W2SnS3Se3 (space group Cm, monoclinic); PET-OMAD-S+D3(BJ) (machine-learned potential) (remark: without LO-TO splitting); highest phonon wavenumber at q = 0 (without LO–TO splitting) 365 1/cm
cubic Hf3N4, [110] axis strained by +3%, remaining dimensions unchanged; PBEsol (remark: without LO-TO splitting); highest phonon wavenumber at q = 0 (without LO–TO splitting) 666 1/cm
silver bismuth sulfide AgBi3S6 (space group P-1, triclinic), +0.8% axial strain in the [010] direction; PBEsol (remark: without LO-TO splitting); highest phonon wavenumber at q = 0 (without LO–TO splitting) 328 1/cm
cesium lithium indium fluoride Cs2LiInF6 (space group P-3m1, trigonal); r2SCAN (remark: without LO-TO splitting); highest phonon wavenumber at q = 0 (without LO–TO splitting) 521 1/cm
2H-Si, biaxially strained by -3% in the (10-10) plane; PBEsol (remark: without LO-TO splitting); highest phonon wavenumber at q = 0 (without LO–TO splitting) 522 1/cm [observed: unstrained Si (4-layer polytype, P63/mmc): highest zone-centre phonon 516 cm⁻¹ (powder, Raman at room temperature)]
RuB (space group P63/mmc); PBEsol+SOC (remark: without LO-TO splitting); highest phonon wavenumber at q = 0 (without LO–TO splitting) 559 1/cm
Fe3PdP (space group Pm-3m); r2SCAN (remark: without LO-TO splitting); highest phonon wavenumber at q = 0 (without LO–TO splitting) 576 1/cm
RbTlIn2Cl4 (space group P2/m), +2.4% biaxial strain in the (010) plane; r2SCAN (remark: without LO-TO splitting); highest phonon wavenumber at q = 0 (without LO–TO splitting) 148 1/cm